Ta2IrO6 (P-3m1) by DFT-r2SCAN → K0 276 GPa
Pt₂SeO (P4/mmm) by MACE-MPA-0 (machine-learned potential) → K0 148 GPa
intermetallic VRh (Pmma), at the lattice parameters of TaRh by PET-OMAD-S (machine-learned potential) → K0 128 GPa
intermetallic Co₂PtAl₃ (P4/mmm) by SevenNet-l3i5 (machine-learned potential) → K0 187 GPa
strontium chromium oxide SrCrO₂ (P4/mmm), at the lattice parameters of SrCuO₂ by DFT-r2SCAN (remark: doubtful) → K0 147 GPa
intermetallic Pt₄Cd₃Al (I4/mmm) by MACE-MPA-0 (machine-learned potential) → K0 149 GPa
WMg6 (Fm-3m) by PET-OMAD-S (machine-learned potential) → K0 55 GPa
niobium platinum germanide NbPtGe (Pnma) by DFT-PBEsol → K0 215 GPa
B1 LaS by DFT-r2SCAN → K0 85 GPa; vs measured: bulk modulus 89 GPa (powder, synchrotron X-ray diffraction in a diamond anvil cell)
Be2Ge2P3As (C2) by DFT-r2SCAN → K0 88 GPa
SnCu₂SiP₄ (Aem2) by PET-OMAD-S (machine-learned potential) → K0 86 GPa
KSbN2 (Fd-3m) by PET-OMAD-S (machine-learned potential) → K0 74 GPa